Task: estimate the DFT-r2SCAN result for FeThTe [F-43m].
Answer: net magnetization 0.00 μB/atom

Task: estimate the DFT-r2SCAN result for LiRu4RhPd2 [P-3m1].
Answer: shear modulus 95 GPa and modulus of elasticity in tension 245 GPa

Q: What does DFT-r2SCAN give for a (103) slab of Ti3Mo [Immm]?
A: The electron work function is 3.59 eV.

Task: estimate the DFT-r2SCAN result for Ti3NbN4 [P6_3/mmc] (spin-orbit: if heavy).
Answer: Allen-Dynes logarithmic average frequency ωln (r2SCAN, any SOC correction included) 32.7 meV, r2SCAN London penetration depth λL in the clean limit, including any SOC correction 63 nm, clean-limit coherence length (r2SCAN, with any SOC correction) 15 nm, r2SCAN Fermi-surface spread of the superconducting gap Δk, including any spin-orbit correction 43 % and λ × mean-squared phonon energy from r2SCAN (SOC correction included, if any) 1484 meV²

Task: estimate the DFT-r2SCAN result for CaAg3 [P6_3/mmc].
Answer: bulk modulus B 53 GPa

Task: estimate the phonons at Γ and the response to a field (r2SCAN) result for TlAlO3 [P63/mmc] (temperature: 300, bands: hse06, carriers: electrons, doping: 19).
Answer: static relative permittivity supplied to AMSET 11.8 and effective POP energy 68 meV

Experimentally, Pt3Te4 (trigonal layered mitrofanovite, R-3m) has a resistivity of 26 μΩ cm (single crystal, in the basal plane, 295 K, four-point probe).
Task: estimate the the Boltzmann equation for a metal (on r2SCAN's electron-phonon coupling, with PBEsol's spin-orbit correction) result for Pt3Te4 [P-3m1] (spin-orbit: if heavy).
Answer: phonon contribution to the electrical resistivity at 300 K 33.81 μΩ cm, ρph(300 K) along the best-conducting direction (r2SCAN, SOC-corrected where applicable) 24.68 μΩ cm, resistivity anisotropy ρ_max/ρ_min (r2SCAN, with any spin-orbit correction) 5.28, r2SCAN electron mean free path at 300 K, including any spin-orbit correction 8.5 nm, electron Drude lifetime τD at T = 300 K from r2SCAN, with spin–orbit correction if any 14.1 fs and r2SCAN resistivity of a square wire of width 8 nm at 300 K, including any spin-orbit correction 43.5 μΩ cm

Task: estimate the DFT-r2SCAN result for a (010) slab of RhGa6 [C2/c].
Answer: electron work function 4.54 eV